{"compound": "cubic ordered Al0.75In0.25P", "space_group": "P-43m, cubic", "system": "+0.5% isotropic strain within the (001) plane", "method": "r2SCAN+D3(BJ)", "theoretical band gap [eV]": 2.00}
{"compound": "hexagonal SnTlCd2Ti12", "space_group": "P-6m2, hexagonal", "method": "GGA-PBEsol", "electronic density of states near the Fermi level (within about 0.4 eV) [states/eV per atom]": 1.250}
{"compound": "monoclinic AlGaIn2S6", "space_group": "Cm, monoclinic", "method": "GGA-PBEsol", "theoretical direct band gap [eV]": 1.586}
{"compound": "trigonal ordered In0.5Ga0.5N", "space_group": "P3m1, trigonal", "method": "GGA-PBEsol", "bulk modulus B0 [GPa]": 155}
{"compound": "hexagonal ScRbO2", "space_group": "P63/mmc, hexagonal", "method": "DFT-LDA", "volume [Å3/atom]": 13.8, "experiment": "volume 14.63 Å³/atom (diffraction)"}
{"compound": "trigonal ScLuF6", "space_group": "P-3m1, trigonal", "method": "GGA-PBE", "lowest ω_opt(Γ) (< 0 if imaginary) [1/cm]": -45.14}
{"compound": "Na3LiS4", "space_group": "P-3m1", "method": "SevenNet-l3i5+D3(BJ) (machine-learned potential)", "volume [Å3/atom]": 19.4}
{"compound": "orthorhombic TaMo2TiS8", "space_group": "Pmm2, orthorhombic", "method": "r2SCAN+rVV10", "E_f [eV/atom]": -1.17}
{"compound": "ErTaO4", "space_group": "I-4m2", "method": "PET-OMat-S (machine-learned potential)", "volume [Å3/atom]": 14.8, "experiment": "ErTaO4 (P2/c): volume 12.17 Å³/atom (diffraction)"}
{"compound": "orthorhombic CuInO", "space_group": "Cmme, orthorhombic", "method": "GGA-PBEsol", "lattice constant a [Å]": 5.946, "length of lattice vector b [Å]": 8.509, "c lattice constant [Å]": 4.038, "theoretical density [g/cm^3]": 6.320, "mean nearest-neighbour distance [Å]": 1.992}
{"compound": "ZrWMo4N6", "space_group": "P3m1", "method": "DFT-LDA", "theoretical band gap [eV]": 0.00}
{"compound": "antimony oxybromide (SbOBr)", "system": "freestanding sheet", "method": "SevenNet-0 (machine-learned potential)", "average in-plane Young's modulus of the sheet [N/m]": 37.91}
{"compound": "SnZr3S8", "system": "freestanding sheet", "method": "r2SCAN meta-GGA", "CBM depth below vacuum [eV]": 6.47}
{"compound": "hexagonal tungsten disilicide", "space_group": "P6222, hexagonal", "system": "+0.8% isotropic strain within the (0001) plane", "method": "PW91", "strain energy per atom [meV/atom]": 2.034, "average in-plane stress (tensile positive) [GPa]": 2.945}
{"compound": "tetragonal CdIBr", "space_group": "P4/nmm, tetragonal", "method": "r2SCAN meta-GGA", "electronic density of states near the Fermi level (within about 0.2 eV) [states/eV per atom]": 0.072}
{"compound": "rhombohedral InBN2", "space_group": "R3m, rhombohedral", "method": "DFT-LDA", "hole effective mass (harmonic mean over directions) [m₀]": 0.384}
{"compound": "cubic aluminum antimonide (AlSb)", "space_group": "F-43m, cubic", "system": "+2.4% isotropic strain within the (111) plane", "method": "GGA-PBEsol", "hole effective mass (harmonic mean over directions) [m₀]": 0.161, "strain energy per atom [meV/atom]": 11.52, "average in-plane stress (tensile positive) [GPa]": 2.565, "experiment": "unstrained AlSb (F-43m): hole mass 0.4 m_e"}
{"compound": "wolframite-type scandium tantalate", "space_group": "P2/c, monoclinic", "system": "uniaxially strained by +1.5% along [001]", "method": "r2SCAN meta-GGA", "lattice constant a [Å]": 4.783, "length of lattice vector b [Å]": 5.691, "c lattice constant [Å]": 5.202, "theoretical density [g/cm^3]": 6.801, "mean nearest-neighbour distance [Å]": 1.962, "minimum first-shell distance around O [Å]": 1.898}
{"compound": "monoclinic CdZn4MgSe6", "space_group": "C2, monoclinic", "method": "PBE+D3", "hole effective mass (harmonic mean over directions) [m₀]": 0.262}
{"compound": "trigonal Al2ScLaO6", "space_group": "P-3m1, trigonal", "method": "MACE-MPA-0 (machine-learned potential)", "VRH shear modulus G [GPa]": 63.41, "isotropic Young's modulus in the Voigt–Reuss–Hill (VRH) scheme [GPa]": 167.2, "C11 [GPa]": 192.2, "C12 [GPa]": 114.1, "C13 [GPa]": 134.7, "C33 [GPa]": 258.8}
{"compound": "tetragonal Al2Ru", "space_group": "I4/mmm, tetragonal", "system": "at 4 GPa", "method": "GGA-PBE", "volume change [%]": -2.240}
{"compound": "BaSrNb2O6", "space_group": "P4/mmm", "system": "at 5 GPa", "method": "SevenNet-0 (machine-learned potential)", "volume [Å3/atom]": 13.6}
{"compound": "trigonal Bi2Au3PS6", "space_group": "P-3m1, trigonal", "system": "constrained to the Ag3Bi2PS6 lattice", "method": "GGA-PBE", "mean nearest-neighbour distance [Å]": 2.725, "⟨dNN⟩ (Au site, 6-fold coordination) [Å]": 2.729}
{"compound": "hexagonal Y2BeP2S", "space_group": "P-6m2, hexagonal", "method": "GGA-PBE", "theoretical band gap [eV]": 1.01}